Computed values

In5CuYb [P4/mmm] by PBEsol → average volume per atom 22.4 Å³/atom
Mn2Ge [P6_3/mmc], FM by BEEF-vdW → average volume per atom 13.0 Å³/atom
Cu3AgNb4O12 [P1], at 2.5 GPa by PBEsol → average volume per atom 11.0 Å³/atom
Sn3S2Se4 [P-3m1], P-3m1-type order, 17% pairs of dissimilar atoms by MACE-MPA-0+D3(BJ) (machine-learned potential) → average volume per atom 24.6 Å³/atom
Hg4PbS5 [I-4m2] by AM05 → average volume per atom 27.0 Å³/atom
Pt5Si2 [C2/c] by PBEsol → average volume per atom 14.9 Å³/atom
rhombohedral Bi2Se3 [R-3m] by r2SCAN+D3(BJ) → average volume per atom 29.0 Å³/atom; vs observed: volume = 28.38 Å³/atom (diffraction)
Zr2Ti2O [P4/mmm], (110)-plane biaxial strain: +0.8% by MACE-MPA-0 (machine-learned potential) → average volume per atom 16.9 Å³/atom
BiSbSe2Te [R-3m] by r2SCAN+D3(BJ) → average volume per atom 29.8 Å³/atom
BiMg2KRbSb [C2] by SevenNet-0 (machine-learned potential) → average volume per atom 35.6 Å³/atom
YGe [P63/mmc], started as wurtzite by vdW-DF3-opt1 → average volume per atom 30.6 Å³/atom
Li3Cu2Au4 [C2/m] by HSE06 → average volume per atom 15.0 Å³/atom
ZnBa2F6 [I4/mmm], (110)-plane biaxial strain: -1% by r2SCAN → average volume per atom 14.9 Å³/atom
Pd8Te [I4/mmm], +1.5% uniaxial strain along [110] by r2SCAN → average volume per atom 15.6 Å³/atom
ReMoSe2Te2 [P-6m2] by rev-vdW-DF2 → average volume per atom 23.1 Å³/atom
PdPt5Ti4 [P4/mmm] by PET-MAD-S 1.6 (machine-learned potential) → average volume per atom 15.4 Å³/atom
WSi [P2_13], +3% uniaxial strain parallel to [111] by r2SCAN → average volume per atom 14.6 Å³/atom
RuScLi2O6 [Fm-3m] by PBEsol → average volume per atom 11.7 Å³/atom
PtCo4Ir3 [P4mm] by LDA → average volume per atom 12.1 Å³/atom
SnPt2GeSe2 [P2_1], (001)-plane biaxial strain: -1.5% by PBEsol → average volume per atom 19.0 Å³/atom
TiNb5Al2 [P-4m2] by SevenNet-l3i5 (machine-learned potential) → average volume per atom 17.5 Å³/atom
MoZnN2 [P6_3/mmc] by r2SCAN → average volume per atom 9.8 Å³/atom
Zn2InSb2 [I4/mmm], +2.4% biaxial strain in the (110) plane by PET-MAD-S 1.6 (machine-learned potential) → average volume per atom 25.3 Å³/atom
Al3AgMn2 [P4/mmm], -3% uniaxial strain parallel to [001] by PBEsol → average volume per atom 13.6 Å³/atom
Mo5TiGe2 [P-4m2], under 12 GPa pressure by SevenNet-0 (machine-learned potential) → average volume per atom 14.6 Å³/atom
AuRb4I2Cl [P2/m] by PBEsol → average volume per atom 42.9 Å³/atom
AgCaS2 [P4/mmm] by PBEsol → average volume per atom 20.0 Å³/atom
Au2Ag5 [I4/mmm] by r2SCAN+D3(BJ) → average volume per atom 16.9 Å³/atom
Rh3Mn2Sb [P-3m1], (0001)-plane biaxial strain: -3% by PBEsol → average volume per atom 14.1 Å³/atom
Mo2W3Ta2 [R-3m] by PBEsol → average volume per atom 16.0 Å³/atom
CoPd2Ni9 [I4/mmm], I4/mmm order with 56% unlike pairs by MACE-MPA-0 (machine-learned potential) → average volume per atom 11.7 Å³/atom
InTlHf2Sc4 [P4/mmm], (001)-plane biaxial strain: +1.5% by PET-OMAD-S (machine-learned potential) → average volume per atom 22.4 Å³/atom